Computed values

DFT (r2SCAN) predicts that MnPt5 (Cmmm) has a lead of the lowest order, collinear or not, over parallel spins of 10 meV per magnetic atom.
DFT (r2SCAN) predicts that the neutral oxygen vacancy in ZrSnO4 (Cmmm) (O-rich limit) has a formation energy of 4.8 eV.
DFT (r2SCAN) predicts that 15R-ZnS (R3m) has a formation energy of -1.0 eV per atom. Experiment gives ZnS (phase not stated) a formation enthalpy of -205.6 kJ/mol, or -1.065 eV/atom (298 K).
DFT (r2SCAN) predicts that MnN (P6_3/mmc) has a bulk modulus of 186 GPa. Experiment gives MnN (I4/mmm) a bulk modulus of 173 GPa (powder, X-ray diffraction in a diamond anvil cell).
DFT (r2SCAN) gives InZr4Se8 (R-3m) a surface energy of the lowest termination of the easiest face of 0.04 J/m².
DFT (r2SCAN) predicts that Pb2Pa2O7 (Cc) has a shear modulus of 39 GPa and a Young's modulus of 99 GPa.
r2SCAN+rVV10 predicts that MgIn2N2 (P6_3/mmc) has a volume of 14 Å³ per atom.
r2SCAN+rVV10 predicts that CuZnGaSe3 (C222_1) has a density of 5.53 g/cm³, an energy above competing phases of 4 meV/atom and a cohesive energy of 3.47 eV/atom.
HSE06, as a correction to r2SCAN+rVV10 predicts that a (101) slab of GdBiSe3 (Pnma) (against: GaAs) has an ionisation energy by HSE06 of 6.11 eV and an electron affinity by HSE06 of 4.17 eV.
DFT (r2SCAN) predicts that NdCu4Si2 (P4_2/mnm) has a volume of 15 Å³ per atom.
DFT (r2SCAN) gives a (201) slab of L10 CuAu (P4/mmm) a surface energy of 1.3 J/m².
DFT (r2SCAN) gives a (101) slab of YRu2B2 (Fddd) (remark: on (101), with the saddle 1.03 eV below the gas) a barrier to splitting gaseous H2O in r2SCAN of 0.00 eV.
DFT-PBEsol predicts that CaTcO3 (Pnma) has a volume of 11 Å³ per atom. In the lab, it shows a volume of 11.56 Å³/atom (293 K, diffraction).
DFT (r2SCAN) gives a (121) slab of Zr3Mn4Ge4 (Immm) (remark: on (121), N next to Mn and Zr, H to Zr) a barrier to splitting adsorbed NH3 in r2SCAN of 0.96 eV and a transition-state energy for splitting NH3 in r2SCAN of -0.288 eV.
DFT (r2SCAN) predicts that the neutral oxygen vacancy in RaZn(CO3)2 (R-3) has a change of the net moment by a vacancy of 0.00 μB.
PBE0 gives NaAg7Au8F32 (I422) a volume of 16 Å³ per atom.
DFT (r2SCAN) predicts that MgNiO2 (P4/mmm) has a largest atomic moment of 1.56 μB, a magnetisation of 0.00 T and a lead of parallel spins over the best other order of -197 meV per magnetic atom.
r2SCAN+D4 predicts that YBi7Ge8Te20 (P3m1) has a volume of 32 Å³ per atom.
DFT (r2SCAN) gives Ti4Zn3Ga (Pmmm) a largest atomic moment of 0.82 μB, a magnetisation of 0.00 T, a size of the spin polarisation at Fermi level of 0.00 % and a lead of parallel spins over the best other order of -8 meV per magnetic atom.
hybrid DFT (HSE06) predicts that Ba8PbGe7O24 (P1) has a computed band gap with spin-orbit coupling of 4.18 eV, a density of 5.22 g/cm³ and an energy above competing phases of 40 meV/atom.
DFT (r2SCAN) gives Co6Si2B (P-62m) a shear modulus of 100 GPa and a Young's modulus of 263 GPa.
DFT (r2SCAN) predicts that TiTaTc2 (Fm-3m) has an elongation of the equilibrium shape of 1, a flatness of the equilibrium shape of 1, a share of the equilibrium shape on its main form of face of 47 %, a mean surface energy of the equilibrium shape of 3.077 J/m², a formation energy of a 5 nm particle of -0.223 eV per atom and a sphericity of the equilibrium shape of 0.97.
DFT (r2SCAN) predicts that Sr7MnAl16Si16O64 (P-3) has a volume of 13 Å³ per atom.
the study of adsorption in HSE06+D4 (starting from r2SCAN's structures) predicts that the (100) surface of YCu2ScTe4 (P2/m) has an adsorption energy of CO by HSE06+D4 of -0.49 eV.